Simulation summary

In the lab, C14H4S12 (P-1) shows a volume of 15.67 Å³/atom (292 K, diffraction). At the HSE06+D3 level, C14H4S12 (space group P-1, #2) shows a V/N of 16.1 Å^3/atom. At the MEAM (force field) level, Mn6CoNi (space group P-6m2) shows a V/N of 12.0 Å^3/atom. According to HSE06, RbAu2PSe4 (space group I222, #23) ((001) plane strained biaxially by +0.75%) has a lattice parameter a of 6.485 angstrom, a cell parameter along the b axis of 8.590 angstrom, a c-axis length of 8.964 angstrom, a ρ of 5.495 g/cm3, an avg. NN distance rNN of 2.464 angstrom and a min. Se–1NN distance of 2.235 angstrom. At the SevenNet-0 (machine-learned potential) level, LuNdO2 (space group R-3m, #166) shows a bulk modulus K of 113 GPa.